DFT results

copper magnesium cadmium antimonide (Cu3Mg2CdSb4) (space group #111), 8 GPa by GGA-PBEsol => change in volume -10.17 %
SiGe (space group #44) by MACE-MPA-0 (machine-learned potential) => elastic Debye temperature 311.2 K
indium gallium arsenide (In2GaAs3) (space group #119) by PET-MAD-S 1.6 (machine-learned potential) => shear modulus (Hill average) 29.91 GPa, Young's modulus (Hill average) 76.42 GPa, elastic constant C11 101.0 GPa, elastic constant C12 24.85 GPa, elastic constant C13 44.43 GPa, elastic constant C33 85.97 GPa
gallium oxide (Ga3O4) (space group #227), -0.8% [001] uniaxial strain by MACE-MPA-0 (machine-learned potential) => energy relative to the unstrained cell 0.240 meV/atom, uniaxial stress, positive in tension -0.849 GPa
cadmium tin zinc oxide (Cd2SnZnO4) (space group #38), 6 GPa by PBE+D3(BJ) => density 7.515 g/cm³, mean distance to the nearest neighbour 2.144 Å, shortest distance from O to its first shell of neighbours 2.033 Å
hcp Ni (space group P63/mmc) by GGA-PBEsol => lowest optical phonon at the zone centre (negative if imaginary) 141.4 cm⁻¹
tin silicide (SnSi3) (space group #156) by GGA-PBE => volume 24.0 Å³/atom
magnesium zinc telluride (MgZnTe2) (space group #115) by GGA-PBE => hole mass (harmonic mean over directions) 0.286 m_e
In2PAs (space group #115), uniaxial strain ∥ [001]: +2.25%, transverse dimensions constant by PET-OMat-S (machine-learned potential) (remark: without LO-TO splitting) => highest zone-center phonon frequency 274 cm-1
InGaPSb (space group #25), +1.6% (010) biaxial strain by GGA-PBEsol => lowest optical phonon at the zone centre (negative if imaginary) 55.58 cm⁻¹
B1 carborundum by SCAN => density of states within about 0.2 eV of the Fermi level 0.110 states/eV per atom, energy relative to the P63mc structure 825.0 meV/atom
WC-type niobium(III) nitride by GGA-PBE => volume 10.9 Å³/atom; vs expt.: volume = 10.44 Å³/atom (diffraction)
lead yttrium niobium oxide (Pb2YNbO6) (space group #225) by GGA-PBEsol => lowest optical phonon at the zone centre (negative if imaginary) -195.5 cm⁻¹
sodium tantalum niobium oxide (Na2TaNbO6) (space group #5) by GGA-PBEsol => volume 13.5 Å³/atom
MgGa2GeN4 (space group #82), -1.5% (110) biaxial strain by GGA-PBEsol => volume 11.3 Å³/atom
Ru-Cu-Ni-Al compound Ru3Cu2NiAl6 (space group #65) by LDA (VWN) => density of states within about 0.4 eV of the Fermi level 0.301 states/eV per atom